Crystal; Space group; Case; Functional; Remark; Result; experiment
CN2S2Cl2; Cmcm, No. 63; -; r²SCAN+D4; -; average volume per atom 20 Å^3/atom; -
La(CN2)Br; P2_1/m, No. 11; -; DFT (r2SCAN); -; formation energy -1.3 eV atom⁻¹; -
Lu2Rh3Sn; P6_3/mmc, No. 194; -; DFT (r2SCAN); -; theoretical E_gap 0.0 eV; -
Ta3Nb4V; Im-3m, No. 229; -; DFT (r2SCAN); -; "G 50 GPa; modulus of elasticity 137 GPa"; -
ZrSiS4; I-42m, No. 121; -; hybrid DFT (HSE06); -; theoretical E_gap 2.0 eV; -
NaBH4; P42/nmc; -; hybrid DFT (HSE06); -; theoretical E_gap 7.6 eV; -
La2Pt2GeSi5; P4mm, No. 99; -; DFT (r2SCAN); -; formation energy -0.9 eV atom⁻¹; -
NaCo3O6; C2/m, No. 12; -; r²SCAN+rVV10; -; net magnetization 0.0 μ_B/atom; -
hexagonal Rb3Bi; -; -; r²SCAN+rVV10; -; formation energy -0.5 eV atom⁻¹; -
CoGeAs; Pmn2_1, No. 31; -; DFT (r2SCAN); the magnetic order is undecided; "maximum magnetic moment on an individual atom 0.34 Bohr magnetons; μ_0M_s 0.06 T; abs((N_↑ − N_↓)/(N_↑ + N_↓)) at E_F 18 %; lowest energy among non-FM spin configurations, referenced to FM 1 meV per magnetic atom"; -
U4CPS2; R-3m, No. 166; -; hybrid DFT (HSE06); -; average volume per atom 21 Å^3/atom; -
BaLu2O4; Pnma, No. 62; no spin; hybrid DFT (HSE06); -; formation energy -3.4 eV atom⁻¹; -
RbLuF4; P4/mmm, No. 123; -; DFT (PBE); -; net magnetization 0.0 μ_B/atom; -
Na2WTcO6; P-1, No. 2; -; r²SCAN+U; -; "maximum magnetic moment on an individual atom 1.49 Bohr magnetons; μ_0M_s 0.00 T; lowest energy among non-FM spin configurations, referenced to FM -156.7 meV per magnetic atom"; -
CsRbK2Pt2; P-3m1, No. 164; -; r²SCAN+rVV10; -; formation energy 0.0 eV atom⁻¹; -
NpRuB4; Pbam; -; DFT (r2SCAN); -; "density ρ 10.27 g cm⁻³; energy above the convex hull of competing phases -59 meV atom⁻¹; cohesion energy 6.50 eV atom⁻¹; density of states at the Fermi level 0.42 per eV per atom"; -
RbRuO4; Pnma; -; DFT (r2SCAN); -; formation energy -1.2 eV atom⁻¹; -
LiIrP2; P6_3/mmc, No. 194; -; hybrid DFT (HSE06); -; theoretical E_gap 0.3 eV; -
Ba3Dy4O9; R32; -; DFT (r2SCAN); 4f moments left out; net magnetization 0.0 μ_B/atom; -
CaHg6F8; R-3m, No. 166; -; hybrid DFT (HSE06); -; theoretical E_g (direct) 3.64 eV; -
RbFeBrCl2; I4/mcm, No. 140; -; DFT (r2SCAN); -; formation energy -1.5 eV atom⁻¹; -
LaRu3Ga2; P6/mmm, No. 191; -; DFT (r2SCAN); -; "density ρ 9.11 g cm⁻³; cohesion energy 5.12 eV atom⁻¹; density of states at the Fermi level 0.70 per eV per atom"; -
Re2CoRuOs4; Amm2, No. 38; -; DFT (r2SCAN); -; "G 234.3 GPa; modulus of elasticity 587 GPa"; -
Na2FeO3; C2/c, No. 15; -; DFT (r2SCAN); -; net magnetization 0.0 μ_B/atom; -
RuIrGaGe2; P-4c2, No. 116; -; DFT (r2SCAN); -; formation energy -0.4 eV atom⁻¹; -
Na3AlP2; Ibam, No. 72; -; DFT (r2SCAN); -; theoretical E_gap 1.9 eV; -
AgBa2TaO6; Fm-3m, No. 225; -; DFT (r2SCAN); -; "density ρ 7.70 g cm⁻³; energy above the convex hull of competing phases 58 meV atom⁻¹; cohesion energy 5.65 eV atom⁻¹"; -
Tl2GeSe3; P-1; -; HSEsol; -; "theoretical E_g (direct) 1.78 eV; density ρ 6.88 g cm⁻³; energy above the convex hull of competing phases -3 meV atom⁻¹"; band gap 1.7 eV (triclinic), density 6.81 g/cm³ (triclinic, X-ray density)
CaB4; P4/mbm, No. 127; -; DFT (PBE); -; formation energy -0.4 eV atom⁻¹; -
K4PtSe5; Pmm2; -; r²SCAN+rVV10; -; formation energy -1.0 eV atom⁻¹; -
UGa2; P6/mmm, No. 191; -; DFT (r2SCAN); -; "maximum magnetic moment on an individual atom 2.56 Bohr magnetons; μ_0M_s 0.00 T; abs((N_↑ − N_↓)/(N_↑ + N_↓)) at E_F 0.0 %; lowest energy among non-FM spin configurations, referenced to FM -93 meV per magnetic atom"; ordered moment 3 μB (for U, neutron diffraction), saturation moment per atom 0.903 μB (AlB2 type, single crystal, 4.2 K)
perovskite GdTiO3; -; -; DFT (r2SCAN); -; "density ρ 7.16 g cm⁻³; energy above the convex hull of competing phases 2 meV atom⁻¹; cohesion energy 6.94 eV atom⁻¹"; -